Formula & Symmetry & Case & Functional & Remark & Result & measured \\
\hline
barium metaniobate & Pbam & Ir atom occupying a Nb lattice site, 1 in 8 & HISS & - & calculated widest gap near the Fermi level 2.372 eV; calculated gap between filled and empty levels 2.372 eV; net spin moment of the cell 2 μB; largest spin moment on one atom 1.059 μB & undoped BaNb2O6 (C2221): band gap = 3.84 eV (powder, diffuse reflectance) \\
CoPTe & Pmn2_1 & (100) surface plane, 5.4 Å film & r2SCAN & - & density of states within about 0.2 eV of the Fermi level 0.539 states/eV per atom & - \\
CeCo3B2 & P6/mmm & Ni substituting for Co, 1 in 18 & r2SCAN+rVV10+SOC & - & density of states within about 0.4 eV of the Fermi level 0.699 states/eV per atom & - \\
TiTa2W3 & P4/mmm & Mo atom occupying a Ta lattice site, 1 in 8 & r2SCAN & - & substitution energy -0.11 eV & - \\
CdIn4As4Se & R3m & (11-20) surface plane, 6.5 Å film & HSE06 & - & surface energy 0.53 J/m2 & - \\
KLiS & P6_3/mmc & (11-20) surface plane, 6.2 Å film & r2SCAN & - & electron affinity 1.73 eV & - \\
Cd2ZnS2Te & P3m1 & (11-20) surface plane, 6.2 Å film & LDA & doubtful: it includes the strain energy of another functional's geometry & surface energy 0.45 J/m2 & - \\
CdHg3S4 & Amm2 & - & r2SCAN & - & volume 27.3 Å³/atom & - \\
Fe6ZnInN2 & Fm-3m & neutral interstitial C, 40-atom cell, from the pure elements & MACE-MPA-0 (machine-learned potential) & - & defect formation energy 1.93 eV & - \\
Y4ScS4 & I4/m & - & PET-MAD-S 1.6 (machine-learned potential) & without LO-TO splitting & top optical phonon 305 cm-1 & - \\
Pd13Tl9 & P-3m1 & - & HSE06 & - & density of states within about 0.4 eV of the Fermi level 0.279 states/eV per atom & - \\
Na2InRhSe4 & P2/m & - & rev-vdW-DF2 & doubtful: it includes the strain energy of another functional's geometry & energy of mixing from NaRhSe2 and NaInSe2 in the R-3m structure 15.74 meV/atom & - \\
HfZr7N8 & C2/m & C atom occupying a N lattice site (site 4 of 4), 1 in 24 & SevenNet-l3i5 (machine-learned potential) & - & substitution energy 1.40 eV & - \\
Mo10Si5P & C2 & neutral Mo vacancy (6-fold site), 32-atom cell, from the pure elements & WC & doubtful: it includes the strain energy of another functional's geometry & defect formation energy 1.22 eV & - \\
SrCuSb & P63/mmc & - & r2SCAN & - & bulk modulus 53 GPa & - \\
Y2CuGa & Fm-3m & (110) surface plane, 12.3 Å film & HSE06 & doubtful & density of states within about 0.2 eV of the Fermi level 0.424 states/eV per atom & - \\